Calculated properties

With r2SCAN+U+rVV10, we obtain for α-V2O5 an energy of formation of -2.3 eV/atom. As measured, it has a formation enthalpy of -373 kcal/mol (298 K).
Calculations on ordered Rb0.5K0.5BaTiNbO6 (space group Pm, no. 6) with r2SCAN yield a net moment of 0.0 μB/atom.
Calculations on NiGaAl2 (space group Pnma, no. 62) with r2SCAN yield an energy of formation of -0.4 eV/atom.
Calculations on CuPdO2 (space group Pmna, no. 53) with HSE06 yield a frequency of the strongest Raman line in HSE06 of 680 cm⁻¹, a scattering efficiency of the strongest Raman line above 50 cm⁻¹ in HSE06 of 126.0 10⁻⁹ per cm and steradian, a scattering efficiency of all the Raman lines above 50 cm⁻¹, longitudinal ones aside, in HSE06 of 223.7 10⁻⁹ per cm and steradian, a share of the strongest Raman line in the spectrum's area, in HSE06 of 56 % and a highest vibration at Γ, without the longitudinal shift, in HSE06 of 680 cm⁻¹.
Calculations on CuBe (space group P213, no. 198) with r2SCAN yield an energy of formation of 0.0 eV/atom.
With r2SCAN, we obtain for NaHg5 (space group Immm) a volume of 25 Å³/atom.
Calculations on AlVO4 (space group Cmcm, no. 63) with r2SCAN yield a density of 3.66 g/cm³, an energy above competing phases of 21 meV/atom and a cohesive energy of 6.10 eV/atom.
With r2SCAN, we obtain for CuZn2AlTe4 (space group I-4, no. 82) (temperature: 300) a lattice thermal conductivity along c at 300 K by the Boltzmann equation in r2SCAN of 10.84 W/(m K).
With G₀W₀@r2SCAN, we obtain for ZnTe (space group Cmcm, no. 63) a lifetime of electrons at 2 eV by G0W0 of 7.6 fs, an inelastic mean free path of electrons at 2 eV by G0W0 of 8.8 nm, an inelastic mean free path of electrons at 5 eV by G0W0 of 2.5 nm, a lifetime of holes at 2 eV by G0W0 of 4.7 fs and an inelastic mean free path of holes at 2 eV by G0W0 of 3.2 nm.
Calculations on the (10-17) surface of BiMg2GaO6 (space group R3) with r2SCAN (remark: may be polar) yield a surface energy of 1.4 J/m2.
Calculations on AgZnBeAlSe4 (space group I-4, no. 82) with HSE06 yield a net moment of 0.0 μB/atom.
With r2SCAN, we obtain for Fe3Ga2Al6 (space group P-1, no. 2) a density of 5.11 g/cm³, an energy above competing phases of 9 meV/atom, a cohesive energy of 3.94 eV/atom and a states at Fermi level of 0.27 per eV per atom.
With r2SCAN+U, we obtain for YFeO3 (space group R3c, no. 161) a lowest optical vibration at Γ of 161 cm⁻¹.
With r2SCAN+U, we obtain for Ni5O4(SO4) (space group R-3m, no. 166) a volume of 10 Å³/atom.
With r2SCAN, we obtain for HfTiCoCu (space group F-43m, no. 216) an energy of formation of -0.2 eV/atom.
With r2SCAN+rVV10, we obtain for trechmannite (AgAsS2) a volume of 21 Å³/atom. Measurements on it find a volume of 21.44 Å³/atom (diffraction).